Calculated properties

1. monoclinic FeGe2V2O8 (P21/c): PBE+U formation energy from the elements -2.2 eV atom⁻¹
2. coloradoite (HgTe): PET-OMAD-S (machine-learned potential) formation energy from the elements -0.1 eV atom⁻¹ [experiment: formation enthalpy -33.89 kJ/mol]
3. Sn2GeSiO8 (Cmmm): DFT (PBE) formation energy from the elements -1.8 eV atom⁻¹
4. trigonal ScGaAl2N4 (P3m1): r2SCAN meta-GGA (remark: doubtful: it includes the strain energy of another functional's geometry) formation energy from the elements -1.4 eV atom⁻¹
5. hexagonal MoWCo6 (P-6m2): PET-OMat-S (machine-learned potential) formation energy from the elements -0.1 eV atom⁻¹
6. Mn4Zn3Pd (Im-3m): MACE-MPA-0 (machine-learned potential) formation energy from the elements 0.0 eV atom⁻¹
7. ScB3N4 (Pmm2): rev-vdW-DF2 formation energy from the elements -0.5 eV atom⁻¹
8. hexagonal AlSb (P-6m2): DFT (PBE) formation energy from the elements 0.3 eV atom⁻¹ [experiment: AlSb (F-43m): formation enthalpy -50.4 kJ/mol]